At the GGA-PBE level, the (0 1 0) surface of α′-gallium(III) sulfide [Cc] (6.6 Å thin film) shows an E_vac − E_VBM of 6.11 eV. At the HSE06 hybrid DFT level, a nanosheet of BiSbSe3 shows an E_vac − E_VBM of 5.88 eV. At the GGA-PBEsol level, the (11-20) surface of ordered In0.5Ga0.5N [P3m1] (8.4 Å thin film) shows an E_vac − E_VBM of 5.46 eV. At the PBE+D3(BJ) level, a sheet of 4H-SnS2 [P63mc] (4 layers) (remark: doubtful) shows an E_vac − E_VBM of 6.60 eV. As measured, SnS2 (P-3m1) has an ionisation energy of 6.44 eV (single crystal, 300 K, slight surface contamination, possible band bending, XPS). At the DFT-LDA level, the (1 0 0) surface of BiZnCaF [P4/nmm] (4.2 Å thin film) shows an E_vac − E_VBM of 3.27 eV. According to DFT-LDA, the (0 1 0) surface of HfSiO4 (hafnium silicate) [Cmmm] (13.0 Å thin film) has an E_vac − E_VBM of 7.54 eV. At the rev-vdW-DF2 level, a nanosheet of Ag2ReCl6 [R-3] (thickness of 2 layers) shows an E_vac − E_VBM of 6.34 eV. At the GGA-PBE level, the (1 1 0) surface of zinc-blende aluminum phosphide [F-43m] (7.8 Å thin film) shows an E_vac − E_VBM of 5.78 eV. According to SCAN, the (1 1 0) surface of AlN (aluminum nitride) [F-43m] (10.9 Å thin film) has an E_vac − E_VBM of 5.81 eV. When AlN (P63mc) is measured, the ionisation energy is 9.5 eV (air-exposed epitaxial film, unchanged after sputter and anneal, synchrotron ARUPS). At the HSE06@PBE level, the (0 1 0) surface of Si2As2O [Cmc21] (12.6 Å thin film) shows an E_vac − E_VBM of 5.32 eV. According to DFT-LDA, a nanosheet of WS2 (tungsten disulfide) [P63/mmc] (thickness of 4 layers) has an E_vac − E_VBM of 5.26 eV. Experiment gives WS2 (R3m) an ionisation energy of 5.74 eV (film, 1 layer). According to HSE06@PBE, the (1 1 0) surface of CdTe (cadmium telluride) (18.4 Å thin film) has an E_vac − E_VBM of 5.62 eV. In experiments on it, the ionisation energy is 5.78 eV ((110) face). According to PBE0@PBE, S substituting for Se (6-fold site) in a sheet of LiSbSe2 (1 in 16) has an E_vac − E_VBM of 4.72 eV. According to r2SCAN+rVV10, the (1 1 0) surface of InScYN3 [I4mm] (4.7 Å thin film) has an E_vac − E_VBM of 3.67 eV. According to GGA-PBEsol, the (1 0 0) surface of t-zirconia (7.2 Å thin film) has an E_vac − E_VBM of 5.91 eV. According to GGA-PBE, the (001) surface of θ-Al2O3 [C2/m] (5.5 Å film) has an E_vac − E_VBM of 6.64 eV. According to GGA-PBEsol, the (1 1 0) surface of ordered RbCl0.5I0.5 [P4/mmm] (11.7 Å thin film) has an E_vac − E_VBM of 5.20 eV. At the DFT-LDA level, the (1 0 0) surface of HgAg2SiTe4 [I-42m] (15.5 Å thin film) shows an E_vac − E_VBM of 5.55 eV. At the r2SCAN meta-GGA level, a sheet of Ti3SnS8 shows an E_vac − E_VBM of 6.48 eV. At the GGA-PBE level, the (10-10) surface of wurtzite ZnO [P63mc] (11.4 Å film) shows an E_vac − E_VBM of 5.79 eV. Experimentally, it has an ionisation energy of 7.82 eV ((10-10) face). According to r2SCAN meta-GGA, the (0 1 0) surface of GaAl2In3P3As3 [Cm] (18.4 Å thin film) has an E_vac − E_VBM of 5.44 eV. At the HSE06@PBE level, a sheet of α-GeSe [Pnma] (1 layer) shows an E_vac − E_VBM of 4.73 eV. Experimentally, GeSe (orthorhombic (GeS-type, Pnma)) has an ionisation energy of 5.47 eV (photoemission). According to PBE0@PBE, the (11-20) surface of NaNbO3 (sodium niobate) [R3c] (8.2 Å thin film) has an E_vac − E_VBM of 8.73 eV. According to GGA-PBE, the (0 0 1) surface of CaMoO4 (calcium molybdate) [I41/a] (5.5 Å thin film) has an E_vac − E_VBM of 7.07 eV.